Calculated properties

[PBEsol] NbSnSr2O6 (P4/mmm), at 9 GPa: atomic volume = 12.6 A^3/atom
[PBE] Y2ScLaO6 (R3), on the lattice of LaScBi2O6: static dielectric constant = 41.6
[r2SCAN+rVV10] Li2GeWO6 (P4/m) (remark: doubtful: it includes the strain energy of another functional's geometry): heat of formation = -2.11 eV atom⁻¹
[PET-OMat-S (machine-learned potential)] Ba2Si3Ge (Imm2), -1.5% uniaxial strain along [010]: atomic volume = 26.3 A^3/atom
[PBEsol] TiNbPb2O6 (P4/mmm): calculated electronic band gap = 0.00 eV
[PBE] SnGaFe6 (P-6m2), spins alternating (0001) planes: unit-cell parameter a = 5.213 angstrom, c = 4.357 angstrom, ρ_calc = 8.476 g/cc, mean NN distance = 2.514 angstrom
[PBE] HfZr3O8 (Pmmm): heat of formation = -3.41 eV atom⁻¹
[r2SCAN] 4H-carborundum, at 9 GPa: atomic volume = 10.0 A^3/atom [experiment: SiC (R3m) at ambient pressure: volume = 10.33 Å³/atom (diffraction)]
[PBE] CdS (cadmium monosulfide) (P6_3mc), at 4.5 GPa: calculated electronic band gap = 1.21 eV [experiment: CdS (phase not stated) at ambient pressure: band gap = 2.4 eV (bulk macrocrystals)]
[PBE] NaAsF6 (sodium hexafluoroarsenate(V)) (Fm-3m): atomic volume = 17.2 A^3/atom
[LAK] NiPt2CoGe4 (Pm), -0.8% uniaxial strain along [100]: calculated electronic band gap = 0.00 eV
[rSCAN] WNbS4, sheet: D(E) averaged from about 0.2 eV below to about 0.2 eV above E_F = 0.406 states/eV per atom